Simulation summary

| compound | symmetry | case | experiment | theory | cell volume per atom [Å³/atom] |
|---|---|---|---|---|---|
| Ga3NiPt2Ti3 | No. 189 | - | - | r²SCAN | 14.8 |
| ordered Cd0.5Hg0.5S | No. 115 | at 4 GPa | - | optB88-vdW | 24.9 |
| HfS2Se2Sn | No. 164 | - | - | PET-MAD-S 1.6+D3(BJ) (machine-learned potential) | 24.1 |
| Sb4Te4SeS | P2/m | - | - | LDA | 28.6 |
| rock-salt InN | Fm-3m | -0.5% uniaxial strain along [111] | unstrained InN (P63mc): volume = 15.39 Å³/atom (diffraction) | TM | 12.6 |
| Ag4CaLa | No. 44 | - | - | HISS | 24.7 |
| BCo | No. 62 | +1.6% biaxial strain in the (001) plane | unstrained BCo (Pnma): volume = 7.86 Å³/atom (diffraction) | HISS | 7.4 |
| ordered Ge0.125Si0.875 | No. 146 | - | - | GFN1-xTB (tight binding) | 20.5 |
| hexagonal B2Nb | - | - | - | PBEsol | 9.1 |
| MnNb3Ta2 | No. 166 | - | - | r2SCAN+rVV10 | 17.1 |
| B1 BeO | - | - | BeO (P63mc): volume = 6.90 Å³/atom (diffraction) | r²SCAN | 6.0 |
| Ga2N3Sc | No. 44 | - | - | vdW-DF-C09 | 12.5 |
| Al2LiSc3 | No. 123 | - | - | HSE06 | 19.9 |
| CaAgAs | I4/mmm | - | CaAgAs (P-62m): volume = 21.32 Å³/atom (diffraction) | HSE06 | 22.5 |
| AuTi2V | No. 131 | - | - | PBEsol | 15.2 |
| Mg2ZnO3 | P-6m2 | +1% biaxial strain in the (0001) plane | - | r²SCAN | 11.2 |